Cu₂SnGeO₆ (space group R3, rhombohedral) / SevenNet-l3i5+D3(BJ) (machine-learned potential) / elastic constant C44 34.67 GPa
KSbO₂ (space group R3̄m, rhombohedral) / DFT (PBEsol) / elastic constant C44 35.17 GPa / Poisson's ratio (Hill average) 0.289 / longitudinal speed of sound in a polycrystal 5.159 km/s / transverse speed of sound in a polycrystal 2.812 km/s / elastic Debye temperature 367.8 K
In2SeS (space group P3m1) / MACE-MPA-0+D3(BJ) (machine-learned potential) / elastic constant C44 9.52 GPa
Zn₅HgSe₂Te₄ (space group P3m1, trigonal) / PET-MAD-S 1.6 (machine-learned potential) / elastic constant C44 19.10 GPa / Poisson's ratio (Hill average) 0.297 / longitudinal speed of sound in a polycrystal 3.614 km/s / transverse speed of sound in a polycrystal 1.941 km/s / elastic Debye temperature 213.3 K
PdRu₃ (space group Pm3̄m, cubic) / DFT (PBEsol) / elastic constant C44 213.1 GPa / Poisson's ratio (Hill average) 0.259 / longitudinal speed of sound in a polycrystal 6.615 km/s / transverse speed of sound in a polycrystal 3.771 km/s / elastic Debye temperature 523.0 K
Li₂BiNbO₆ (space group R3̄, rhombohedral) / MACE-MPA-0 (machine-learned potential) / elastic constant C44 79.17 GPa / Poisson's ratio (Hill average) 0.259 / longitudinal speed of sound in a polycrystal 6.040 km/s / transverse speed of sound in a polycrystal 3.444 km/s / elastic Debye temperature 499.1 K
ScInO₃ (space group R3̄c, rhombohedral) / SevenNet-0 (machine-learned potential) / elastic constant C44 52.14 GPa / Poisson's ratio (Hill average) 0.332 / longitudinal speed of sound in a polycrystal 6.365 km/s / transverse speed of sound in a polycrystal 3.192 km/s / elastic Debye temperature 456.0 K
InAsNi2O6 (space group R3) / CHGNet 0.3.0 (machine-learned potential) / elastic constant C44 48.04 GPa / Poisson's ratio (Hill average) 0.335 / longitudinal speed of sound in a polycrystal 5.639 km/s / transverse speed of sound in a polycrystal 2.810 km/s / elastic Debye temperature 425.5 K
Cd₄S₂SeTe (space group P3m1, trigonal) / DFT (PBE) / elastic constant C44 12.61 GPa / Poisson's ratio (Hill average) 0.354 / longitudinal speed of sound in a polycrystal 3.562 km/s / transverse speed of sound in a polycrystal 1.694 km/s / elastic Debye temperature 183.8 K
Ir₂Pd₂GeSi (space group P3m1, trigonal) / PET-OMat-S (machine-learned potential) / elastic constant C44 72.12 GPa
In₂GaAlSe₆ (space group P6̄m2, hexagonal) / SevenNet-0 (machine-learned potential) / elastic constant C44 17.94 GPa / Poisson's ratio (Hill average) 0.446 / longitudinal speed of sound in a polycrystal 3.451 km/s / transverse speed of sound in a polycrystal 1.075 km/s / elastic Debye temperature 124.0 K
In₂GaSe₃ (space group P3̄m1, trigonal) / PET-OMAD-S (machine-learned potential) / elastic constant C44 22.64 GPa / Poisson's ratio (Hill average) 0.322 / longitudinal speed of sound in a polycrystal 3.435 km/s / transverse speed of sound in a polycrystal 1.760 km/s / elastic Debye temperature 205.6 K
GaInAsSb (space group R3m, rhombohedral) / DFT-LDA / elastic constant C44 26.81 GPa
chromium metal (Cr) (space group Im3̄m, cubic) / DFT (PBE) (remark: doubtful) / elastic constant C44 100.8 GPa / Poisson's ratio (Hill average) 0.291 / longitudinal speed of sound in a polycrystal 7.567 km/s / transverse speed of sound in a polycrystal 4.107 km/s / elastic Debye temperature 604.1 K [measured: C44 = 100.8 GPa (single crystal, 300 K), Poisson's ratio = 0.215 (300 K, fully annealed bulk), longitudinal speed of sound = 6.608 km/s (polycrystal, 293 K), transverse speed of sound = 4.01 km/s, Debye temperature = 630 K (bcc)]
rock-salt ZrN (space group Fm-3m) / DFT-LDA / elastic constant C44 124.2 GPa / Poisson's ratio (Hill average) 0.257 / longitudinal speed of sound in a polycrystal 8.178 km/s / transverse speed of sound in a polycrystal 4.678 km/s / elastic Debye temperature 683.9 K [measured: C44 = 138 GPa (295 K, neutron scattering), Poisson's ratio = 0.22 (sound velocity), Debye temperature = 515 K (B1, calorimetric, computed per mole of metal atoms only, low-temperature specific heat)]
antimony tritelluride (Sb₂Te₃) (space group R3̄m, rhombohedral) / PET-OMat-S+D3(BJ) (machine-learned potential) / elastic constant C44 22.54 GPa / Poisson's ratio (Hill average) 0.250
B2 AlRu (space group Pm3̄m, cubic) / DFT (PBE) / elastic constant C44 124.6 GPa / Poisson's ratio (Hill average) 0.277 / longitudinal speed of sound in a polycrystal 6.649 km/s / transverse speed of sound in a polycrystal 3.694 km/s / elastic Debye temperature 513.3 K [measured: Poisson's ratio = 0.28 (polycrystal, experimental column of Table 8)]
GaB₃N₂P₂ (space group P3m1, trigonal) / PET-OMat-S (machine-learned potential) / elastic constant C44 121.1 GPa
Nb₂SiAs (space group P6₃/mmc, hexagonal) / MACE-MPA-0 (machine-learned potential) / elastic constant C44 136.4 GPa / Poisson's ratio (Hill average) 0.280 / longitudinal speed of sound in a polycrystal 6.083 km/s / transverse speed of sound in a polycrystal 3.361 km/s / elastic Debye temperature 430.8 K
In₄PAs₂Sb (space group P3m1, trigonal) / DFT (r2SCAN) / elastic constant C44 22.08 GPa / Poisson's ratio (Hill average) 0.293 / Vickers hardness (empirical estimate) 3.976 GPa / longitudinal speed of sound in a polycrystal 4.088 km/s / transverse speed of sound in a polycrystal 2.213 km/s / elastic Debye temperature 238.2 K
CdZnSe2 (space group P-4m2) / MACE-MPA-0 (machine-learned potential) / elastic constant C44 25.60 GPa / Poisson's ratio (Hill average) 0.332 / longitudinal speed of sound in a polycrystal 3.694 km/s / transverse speed of sound in a polycrystal 1.851 km/s / elastic Debye temperature 206.6 K
Ta₄CN (space group P312, trigonal) / PET-MAD-S 1.6 (machine-learned potential) / elastic constant C44 157.2 GPa / Poisson's ratio (Hill average) 0.288 / longitudinal speed of sound in a polycrystal 5.246 km/s / transverse speed of sound in a polycrystal 2.864 km/s / elastic Debye temperature 398.9 K
Na₂FeCoAs₂ (space group P4̄m2, tetragonal) / PET-OMat-S (machine-learned potential) / elastic constant C44 24.17 GPa
Ti2NbN3 (space group P-3m1) / PET-OMat-S (machine-learned potential) / elastic constant C44 168.7 GPa / Poisson's ratio (Hill average) 0.292 / longitudinal speed of sound in a polycrystal 8.382 km/s / transverse speed of sound in a polycrystal 4.546 km/s / elastic Debye temperature 699.2 K
TlCN2 (space group P63/mmc) / PET-OMAD-S (machine-learned potential) / elastic constant C44 12.55 GPa
Y₂Ag₅Al (space group R3̄m, rhombohedral) / PET-OMat-S (machine-learned potential) / elastic constant C44 6.23 GPa
VC (space group Fm-3m), on the lattice of TaC / DFT (PBE) / elastic constant C44 138.7 GPa / largest spin moment on one atom 0.000 μB / Poisson's ratio (Hill average) 0.132 / longitudinal speed of sound in a polycrystal 7.060 km/s / transverse speed of sound in a polycrystal 4.598 km/s / elastic Debye temperature 670.7 K [measured: unstrained VC (cubic, Fm-3m): Poisson's ratio = 0.22]
L12 ScPd₃ / DFT (PBE) / elastic constant C44 83.06 GPa / Poisson's ratio (Hill average) 0.314 / longitudinal speed of sound in a polycrystal 4.917 km/s / transverse speed of sound in a polycrystal 2.560 km/s / elastic Debye temperature 337.7 K
NiMo (space group P6̄m2, hexagonal) / SevenNet-0 (machine-learned potential) (remark: doubtful: the cell is unstable against strain in DFT) / elastic constant C44 43.05 GPa / Poisson's ratio (Hill average) 0.461
MoSiC₂ (space group P4̄m2, tetragonal) / PET-MAD-S 1.6 (machine-learned potential) / elastic constant C44 61.20 GPa / Poisson's ratio (Hill average) 0.367 / longitudinal speed of sound in a polycrystal 7.123 km/s / transverse speed of sound in a polycrystal 3.264 km/s / elastic Debye temperature 482.7 K
HfSiC₂ (space group R3m, rhombohedral) / PET-MAD-S 1.6 (machine-learned potential) / elastic constant C44 31.76 GPa / Poisson's ratio (Hill average) 0.325 / longitudinal speed of sound in a polycrystal 5.747 km/s / transverse speed of sound in a polycrystal 2.927 km/s / elastic Debye temperature 414.2 K
Hg₂ZnS₂Se (space group I4̄m2, tetragonal) / PET-OMAD-S (machine-learned potential) / elastic constant C44 21.11 GPa